Compound & Symmetry & System & expt. & Method & Result \\
\hline
Al1 B2 & P6/mmm & - & a = 3.005, c = 3.253 Å (X-ray powder diffraction), density = 3.17 g/cm³ (hexagonal, X-ray density) & PBE & unit cell dimension a 3.009 Å; unit cell dimension c 3.285 Å; density 3.133 g cm⁻³; mean nearest-neighbour distance 1.955 Å \\
Pt1 Si4 Ti3 & Pm & under biaxial strain of +2% in the (001) plane & - & PBEsol & unit cell dimension a 5.022 Å; b-axis lattice constant 3.789 Å; unit cell dimension c 6.164 Å; density 6.393 g cm⁻³; mean nearest-neighbour distance 2.494 Å; shortest center-to-vertex distance in the Si coordination polyhedron 2.464 Å \\
Pb2 S1 Se2 Sn1 & Immm & +0.75% strain applied along the [100] axis & - & PBEsol & unit cell dimension a 4.254 Å; b-axis lattice constant 6.000 Å; unit cell dimension c 12.65 Å; density 7.438 g cm⁻³; mean nearest-neighbour distance 2.959 Å; shortest center-to-vertex distance in the Se coordination polyhedron 2.971 Å \\
W3MnB2C & Cmcm & - & - & PBE & unit cell dimension a 3.134 Å; b-axis lattice constant 8.692 Å; unit cell dimension c 10.71 Å \\
TaWCSi & R3m & - & - & PBE & unit cell dimension a 3.106 Å; unit cell dimension c 19.64 Å; density 12.29 g cm⁻³; mean nearest-neighbour distance 2.280 Å; shortest center-to-vertex distance in the C coordination polyhedron 2.113 Å; maximum first-shell C–neighbour separation r$_{max}$ 2.177 Å \\
A15 Zr3Au & Pm-3n & - & a = 5.482 Å (A15) & PBE & unit cell dimension a 5.523 Å; density 9.275 g cm⁻³; mean nearest-neighbour distance 2.843 Å; shortest center-to-vertex distance in the Zr coordination polyhedron 2.762 Å; maximum first-shell Zr–neighbour separation r$_{max}$ 3.382 Å \\
Fe3 Li3 Se4 & Cm & under biaxial strain of -1.5% in the (001) plane & - & PBEsol & unit cell dimension a 9.742 Å; b-axis lattice constant 9.280 Å; unit cell dimension c 3.851 Å; density 4.814 g cm⁻³; mean nearest-neighbour distance 2.402 Å; shortest center-to-vertex distance in the Fe coordination polyhedron 2.361 Å \\
Ge2 Pd1 Ru1 & Pmn2$_1$ & under biaxial strain of +1.5% in the (100) plane & - & r2SCAN & unit cell dimension a 3.184 Å; b-axis lattice constant 5.839 Å; unit cell dimension c 6.675 Å; density 9.439 g cm⁻³; mean nearest-neighbour distance 2.489 Å; shortest center-to-vertex distance in the Pd coordination polyhedron 2.466 Å \\
SbNbS4 & Cm & - & - & r2SCAN+D3(BJ) & unit cell dimension a 12.27 Å; b-axis lattice constant 3.450 Å; unit cell dimension c 6.302 Å; density 4.337 g cm⁻³; mean nearest-neighbour distance 2.484 Å; interaxial angle β in the conventional cell 100.1 ° \\
Hf1 N3 Zr2 & P-3m1 & under biaxial strain of -3% in the (0001) plane & - & PBEsol & unit cell dimension a 3.105 Å; unit cell dimension c 8.077 Å; density 9.924 g cm⁻³; mean nearest-neighbour distance 2.226 Å; shortest center-to-vertex distance in the N coordination polyhedron 2.209 Å; maximum first-shell N–neighbour separation r$_{max}$ 2.274 Å \\
Al2 In1 N3 & Cc & under biaxial strain of -1.5% in the (010) plane & - & PBEsol & unit cell dimension a 9.592 Å; b-axis lattice constant 5.701 Å; unit cell dimension c 6.016 Å; density 4.990 g cm⁻³; mean nearest-neighbour distance 1.919 Å; shortest center-to-vertex distance in the N coordination polyhedron 1.867 Å \\
Ge1 Si3 Ti4 & Fmmm & -2.4% strain applied along the [001] axis & - & r2SCAN & unit cell dimension a 7.341 Å; b-axis lattice constant 7.640 Å; unit cell dimension c 8.386 Å; density 4.919 g cm⁻³; mean nearest-neighbour distance 2.649 Å; shortest center-to-vertex distance in the Ge coordination polyhedron 2.649 Å \\